First-principles data

Compound	Space group	System	Method	Remark	Computed direct gap E_g,dir [eV]	measured
GeSi2N4	P21/m	(010) plane strained biaxially by +1%, remaining dimensions unchanged	HSE06@PBE	-	5.109	-
Pb2HfTiO6	P4/mmm	Pmmm initial structure	PBEsol	-	1.578	-
SnGeSiN4	Cm	-	PBE0@PBE	-	3.017	-
Tl2LiInCl6	P4/mmm	-	PBE	-	1.600	-
BaGa2As2	P21/c	at 4.5 GPa	PBE+D3(BJ)	-	1.236	-
trigonal Se	P3121	-	r2SCAN+D3(BJ)	-	1.283	smallest direct gap = 1.95 eV (at an unstated temperature)
Ge2Sc2Te5	P-3m1	-	HSEsol	-	1.117	-
ordered Na0.75Li0.25S	P-3m1	+2.4% (0001) biaxial strain	GW (G₀W₀@PBE)	-	3.055	-
ordered Mg0.75Cd0.25O	Pm-3m	+1% (110) biaxial strain	HSE06	-	4.565	-
Ga4TeSeS2	P3m1	-3.6% (0001) biaxial strain	PBEsol0	doubtful: the step to a band edge, which was taken from another method's bands, may not hold here	1.575	-
MgIn2Te4	I-4	on the lattice of CdIn2Te4	HSE06	-	1.894	-
AlN	P63/mmc	-	r2SCAN	-	2.981	AlN (F-43m): smallest direct gap = 5.93 eV (film, spectroscopic ellipsometry)
ordered Ta0.5Nb0.5N	Imm2	-	PBE	-	0.653	-
vacancy-ordered double perovskite Rb2PtCl6	-	-	PBEsol	-	1.797	-
KH2N	I-4	2 GPa	HSE06@PBE	-	3.300	-
Janus SnSSe	-	-	optB88-vdW	-	1.011	-